DFT results

- TiVW (I4mm): WC calculated band-gap energy 0.00 eV
- In2Al2AsSb3 (No. 25), cell parameters taken from In2Ga2AsSb3: HSE06 hybrid DFT calculated band-gap energy 0.99 eV
- LaZn2HgSi (No. 107): HSE06 hybrid DFT calculated band-gap energy 0.00 eV
- 1T-HfS2, uniaxial [11-20] strain of -4.5%, laterally clamped: SOGGA11-X calculated band-gap energy 3.00 eV; vs measured: unstrained HfS2 (1T octahedral layered, P-3m1): band gap 1.96 eV